Computed values

Compound; Symmetry; Case; observed; Theory; Remark; Calculated E_gap [eV]
ordered SnSe0.75S0.25; Pm; -; SnSe0.75S0.25 (alloy, Pnma): band gap 0.99 eV (77 K); HSE06; -; 1.0
PdZnIn; Cmcm; -; -; r2SCAN+rVV10; -; 0.0
Ba2Ta2O7; Cmcm; -; -; HSE06; -; 4.3
CdAlSbTe; Pmn21; start: r²SCAN; -; GW (G0W0@r2SCAN); -; 2.1
BeZnSi2P4; I-42m; -; -; HSE06; -; 1.6
TiO2-II; Pbcn; -; TiO2 (Pbcn): optical gap 3.18 eV (nanostructure, roughly, taken as an indirect gap, at an unstated temperature, by EELS and diffuse reflectance, on a nanocrystalline powder); HSE06; -; 4.2
BaZn2O3; Cmc21; -; -; DD-r2SCANH with spin-orbit coupling; -; 4.7
BaBiBS4; C2/m; -; band gap 2.34 eV (experimental value quoted from Geng et al.); HSE06; -; 2.8
Al4GeSb2Te; I-42m; -; -; HSE06; -; 1.6
MgMnSe2; R-3m; -; -; HSE06; -; 2.4
Bi2Sn3Te6; R-3m; -; -; HSEsol; without spin-orbit coupling; 0.5
Ba5(BO3)3(CN); C2221; -; -; HSE06; -; 5.1
Lu2MgSe4; Fd-3m; -; -; G0W0 with spin-orbit coupling; -; 2.9
HfSBr; Pmmn; -; -; rev-vdW-DF2; -; 0.0
LiAsO3; R3c; no spin; -; HSE06; -; 3.5
Hg2TeO4; C2/c; -; -; HSE06; -; 2.6
Li2CaBr4; Cmmm; -; -; HSE06; -; 5.8
orthorhombic SiSe2; Ibam; -; SiSe2 (phase not stated): band gap 2.4 eV; G0W0 with spin-orbit coupling; -; 3.5
Ba3P14; P21/c; -; -; HSE06; -; 2.5
CsErZnSe3; Cmcm; -; optical gap 2.56 eV (for the face normal to the 10.9 Å axis, at an unstated temperature, by optical absorption, on a single crystal); HSEsol; 4f levels left out; 3.0
RaAl4O7; Pnma; -; -; r2SCAN; -; 4.8
Bi4MgO9; P2/c; -; -; DD-r2SCANH with spin-orbit coupling; -; 2.8
La3SbN2; Pmmn; -; -; r2SCAN+rVV10; -; 0.1
Mg2ZnO3; P-3m1; -; -; r2SCAN; -; 3.9